DFT results

| formula | space group | case | method | remark | result | experimental value |
|---|---|---|---|---|---|---|
| GaKO<sub>2</sub> | P-3m1 | - | DFT (r2SCAN) | - | lowest ω<sub>opt</sub>(Γ) (< 0 if imaginary) 91.97 cm-1; lattice thermal conductivity at 300 K, averaged over x, y and z 10.76 W/m·K; 300 K lattice thermal conductivity (LTC) transverse to the c axis 11.60 W/m·K; lattice thermal conductivity κ<sub>L</sub> along c at 300 K 9.101 W/m·K; isotropic average of the lattice thermal conductivity tensor at 300 K in the absence of isotopic disorder 10.86 W/m·K | - |
| Se<sub>2</sub>TeZn<sub>3</sub> | Imm2 | - | MS2 | - | conduction-band effective mass 0.11 m_0 | - |
| Cu<sub>2</sub>GaY<sub>2</sub> | Cmmm | - | DFT (r2SCAN) | - | heat of formation -0.43 eV atom⁻¹ | - |
| In2O3 | R3m | - | DFT-PBEsol | - | volume per atom 13.3 A^3/atom | In2O3 (R-3c): volume 12.61 Å³/atom (diffraction) |
| ScZr<sub>4</sub> | I4/m | - | r²SCAN+SOC | - | DOS near E<sub>F</sub> (about ±0.2 eV) 1.428 states/eV per atom | - |
| Cd2P2O7 | C2/m | on the lattice of Co2P2O7 | DFT (r2SCAN) | without LO-TO splitting | highest-frequency Γ mode without LO–TO splitting 1242 cm-1 | - |
| Ag<sub>2</sub>Al<sub>2</sub>SSe<sub>3</sub> | C2 | - | DFT-PBEsol | - | hole conductivity effective mass (directional harmonic mean) 0.419 m_0; Voigt–Reuss–Hill shear modulus 17.44 GPa; Young's modulus (Voigt–Reuss–Hill average) 46.68 GPa; Hill-averaged Poisson ratio 0.338; polycrystalline longitudinal sound velocity 3.836 km/s | - |
| AgCCsSi | Ama2 | - | DFT (r2SCAN) | - | volume per atom 37.2 A^3/atom | - |
| C<sub>3</sub>TaTi<sub>2</sub> | P-3m1 | - | DFT-PBEsol | - | volume per atom 10.3 A^3/atom | - |
| delta1-MoN | - | sheared by +1.2% between the [11-20] and [0001] axes | DFT (LDA) | - | lowest ω<sub>opt</sub>(Γ) (< 0 if imaginary) 508.6 cm-1 | - |
| β-AlCo | - | +1% (111) biaxial strain | DFT (r2SCAN) | without LO-TO splitting | highest-frequency Γ mode without LO–TO splitting 352 cm-1 | - |
| CuAgCl2 | P-4m2 | - | DFT-PBEsol | - | lattice constant a 3.800 angstrom; lattice parameter c 5.974 angstrom; calculated density 4.663 g/cc; avg. NN distance r<sub>NN</sub> 2.357 angstrom; mean separation ⟨d⟩ between copper and its 4 closest neighbors 2.291 angstrom | - |
| MgTiCu4 | F-43m | on the lattice of MgHfCu4 | optPBE-vdW | without LO-TO splitting | highest-frequency Γ mode without LO–TO splitting 298 cm-1 | - |
| NaPSe<sub>2</sub> | R-3m | - | DFT (r2SCAN) | - | calculated band gap 0.69 eV | - |
| ZrSiC2 | P3m1 | - | PET-OMAD-S (machine-learned potential) | - | elastic stiffness c44 31.02 GPa; Hill-averaged Poisson ratio 0.348; polycrystalline longitudinal sound velocity 7.126 km/s; transverse acoustic velocity v<sub>T</sub> in polycrystalline form 3.445 km/s; θ<sub>D</sub> from elastic constants 487.4 K | - |
| Co<sub>2</sub>Ge<sub>2</sub>La | I4/mmm | lattice parameters set to LaAu<sub>2</sub>Ge<sub>2</sub> values | DFT-PBEsol | - | ρ<sub>0λ</sub> averaged over transport directions 14.67 10⁻¹⁶ Ω m²; in-plane ρλ product 15.66 10⁻¹⁶ Ω m²; (ρλ)_c 13.03 10⁻¹⁶ Ω m² | - |
| GeHfSe | P4/nmm | - | DFT-PBEsol | - | volume per atom 18.3 A^3/atom | volume 18.61 Å³/atom (diffraction) |
| Al<sub>2</sub>AsGa<sub>2</sub>P<sub>3</sub> | P3m1 | lattice parameters set to Ga<sub>2</sub>Al<sub>2</sub>P<sub>3</sub>Sb values | DFT-PBEsol | - | lowest ω<sub>opt</sub>(Γ) (< 0 if imaginary) 57.13 cm-1 | - |
| CuC4N3 | Ima2 | - | r²SCAN+D3(BJ) | doubtful: it relaxed to a cell whose proportions differ from the given one's by over 8% | hole conductivity effective mass (directional harmonic mean) 1.434 m_0 | - |
| Au<sub>2</sub>HgS<sub>3</sub>SiTe | Cm | +2.25% (001) biaxial strain | DFT (r2SCAN) | - | calculated smallest valence-to-conduction band gap at the same k-point 0.417 eV | - |
| CGa4Cl6O | R3m | - | r²SCAN+D3(BJ)-ATM | - | heat of formation -0.95 eV atom⁻¹ | - |
| Be<sub>3</sub>HgSe<sub>4</sub> | P-43m | - | DFT (r2SCAN) | - | volume per atom 20.0 A^3/atom | - |
| LaMn<sub>2</sub>Sb<sub>2</sub> | P-3m1 | - | DFT (r2SCAN) | - | heat of formation -0.69 eV atom⁻¹ | - |
| PtS | P42/mmc | - | optB86b-vdW | - | lowest ω<sub>opt</sub>(Γ) (< 0 if imaginary) 103.6 cm-1 | - |